First-principles data

Formula & Space group & Case & Functional & Remark & Result & experiment \\
\hline
NaAgNi2O3 & P212121 & - & PBE+U & - & highest spin moment of any atom 1.760 Bohr magnetons & - \\
Ga6AlAs7 & R3m & under uniaxial strain of +3% in the [1-100] direction & PET-OMAD-S (machine-learned potential) & - & atomic volume 23.1 A^3/atom & - \\
GaAsSe2Te & - & ultrathin sheet & GGA-PBE & doubtful & electron affinity χ 5.27 eV & - \\
HfMo2C2Si & P3m1 & - & GGA-PBE & - & D_calc 8.943 g cm⁻³; average nearest-neighbor distance 2.249 Å; lattice constant a 3.150 Å; length of lattice vector c 9.130 Å; average distance from the Mo site to the atoms in its nearest-neighbour shell 2.177 Å & - \\
TeMoO6 & - & sheet & GGA-PBE & - & average nearest-neighbor distance 1.832 Å; z_max − z_min of the atomic positions 6.563 Å; lattice constant a 3.750 Å; b 3.840 Å; avg. NN distance at the Te site (5 neighbors) 1.952 Å & - \\
AlCNi3 & Pm-3m & - & PBE+SOC & - & theoretical VBM–CBM gap 0.00 eV & - \\
MgO & Pm-3n & - & GGA-PBE & doubtful: it includes the strain energy of another functional's geometry & E − E(P63/mmc) 92.94 meV per atom & - \\
ordered Ta0.5Nb0.5N & Fdd2 & - & GGA-PBE & doubtful: it includes the strain energy of another functional's geometry & relative energy E_rel (reference: Pmma ordering) -1.407 meV per atom & - \\
trigonal tellurium & - & - & GGA-PBEsol & - & atomic volume 32.1 A^3/atom & volume = 34.00 Å³/atom (diffraction) \\
ordered Al0.75Ga0.25Sb0.5As0.5 & Cmm2 & biaxially strained by +1.2% in the (001) plane & GGA-PBEsol & - & longest Sb bond length in the first coordination shell 2.641 Å; strain component in the direction normal to (001) -1.189 % & - \\
Pt3Ni3GeSi2 & I-4m2 & biaxially strained by -0.75% in the (001) plane & GGA-PBE & - & density of states within about 0.2 eV of the Fermi energy 0.310 states/eV per atom; E_strain 1.393 meV per atom; average in-plane stress (σ_xx + σ_yy)/2 (tensile > 0) -1.914 GPa & - \\
Sn2BiTaO6 & Fm-3m & - & MACE-MPA-0 (machine-learned potential) & - & atomic volume 15.7 A^3/atom & - \\
Ag2CeAs2 & P-3m1 & -1.5% biaxial strain in the (10-10) plane & GGA-PBE & - & atomic volume 22.0 A^3/atom & - \\
HgNi2P2O8 & Fddd & - & r²SCAN & - & magnetic moment per atom 0.00 Bohr magnetons per atom & - \\
Cu4BiAs3S4 & Pm & - & RPBE+D3 & doubtful: the average over energy may be far from the value at the Fermi level itself, and can even change the other way & density of states within about 0.4 eV of the Fermi energy 0.121 states/eV per atom & - \\
AgSeVO5 & Pbcm & biaxially strained by +0.75% in the (100) plane & GGA-PBEsol & - & longest V bond length in the first coordination shell 2.004 Å; strain component in the direction normal to (100) -1.196 % & - \\
Ni4AgZn5 & P4/mmm & - & r²SCAN & - & theoretical VBM–CBM gap 0.00 eV & - \\
NbWS4 & P-6m2 & at a pressure of 1 GPa & GFN1-xTB (tight binding) & - & density of states within about 0.2 eV of the Fermi energy 0.730 states/eV per atom & - \\
Sr2TiSnO6 & I4/m & under uniaxial strain of +1% in the [110] direction & GGA-PBE & - & length of lattice vector c 8.093 Å; D_calc 5.572 g cm⁻³; average nearest-neighbor distance 2.119 Å; shortest center-to-vertex distance in the Sr coordination polyhedron 2.631 Å; longest Sr bond length in the first coordination shell 3.102 Å; avg. transverse strain ε_T -0.230 % & - \\
CdCr2Te4 & Fd-3m & - & SevenNet-l3i5 (machine-learned potential) & - & formation energy per atom -0.32 eV atom⁻¹ & - \\
SrTiO3 & R3m & +1.5% biaxial strain in the (11-20) plane & r²SCANh & doubtful: the cells may differ in a second way, such as a distortion that only some of them made, so their differences needn't come from the stated change & theoretical VBM–CBM gap 3.39 eV & unstrained SrTiO3 (perovskite, Pm-3m): band gap = 3.3 eV \\
BiAlO3 & R32 & constrained to the InAlO3 lattice & PBE+rVV10L & - & theoretical VBM–CBM gap 1.07 eV & - \\
bcc iron & - & - & revPBE & - & elastic stiffness c12 130.4 GPa; elastic stiffness c44 84.73 GPa; highest spin moment of any atom 2.233 Bohr magnetons; ν (Hill average) 0.312; longitudinal sound velocity v_l (polycrystalline) 5.758 km s⁻¹; transverse sound velocity v_t of the polycrystalline aggregate 3.010 km s⁻¹ & C12 = 134.7 GPa (α, single crystal), C44 = 112 GPa (bcc, single crystal, 298 K), ordered moment = 2.18 μB (for Fe, net of 3d and 4s parts, neutron diffraction), Poisson's ratio = 0.28 (α, 293 K), longitudinal speed of sound = 5950 m/s (293 K), transverse speed of sound = 3.26 km/s (polycrystal) \\
YScGa4N6 & Cm & -0.8% biaxial strain in the (100) plane & LDA & doubtful & reciprocal of the direction-averaged inverse hole effective mass 2.238 m0 & - \\
InNaO & P4/mmm & biaxially strained by +0.5% in the (001) plane & GGA-PBEsol & - & atomic volume 16.7 A^3/atom & - \\
CoSnSb2 & R3m & - & GGA-PBEsol & - & density of states within about 0.2 eV of the Fermi energy 0.864 states/eV per atom; mean magnitude of the group velocity on the Fermi surface 3.930 10⁵ m/s & - \\
Al4TeSe2S & P3 & - & MACE-MPA-0+D3(BJ) (machine-learned potential) & - & modulus of rigidity (Hill average) 18.28 GPa; polycrystalline Young's modulus (Hill) 46.30 GPa; highest Γ-point phonon frequency of the simulation cell 426.5 cm^-1; relative energy E_rel (reference: P3m1 ordering) -27.45 meV per atom & - \\
W2MoS4Se2 & - & ultrathin sheet & HSE & - & theoretical minimum direct band gap 2.317 eV & - \\
NiAs-type NbS & P63/mmc & +3% biaxial strain in the (0001) plane & CHGNet 0.3.0 (machine-learned potential) & - & E_strain 10.28 meV per atom; average in-plane stress (σ_xx + σ_yy)/2 (tensile > 0) 2.698 GPa & - \\
AgFeOSe & R3m & - & GGA-PBE & - & density of states within about 0.2 eV of the Fermi energy 0.921 states/eV per atom; mean magnitude of the group velocity on the Fermi surface 2.059 10⁵ m/s; degree of spin polarisation around E_F -43.30 %; highest spin moment of any atom 3.246 Bohr magnetons & - \\
RbHgCl3 & Pm-3m & - & TPSS & doubtful: it includes the strain energy of another functional's geometry & formation energy per atom -1.16 eV atom⁻¹ & - \\
Ge4SSe3 & Pmc21 & -3% uniaxial strain along [100] & HSE06@PBE & - & theoretical minimum direct band gap 1.360 eV & - \\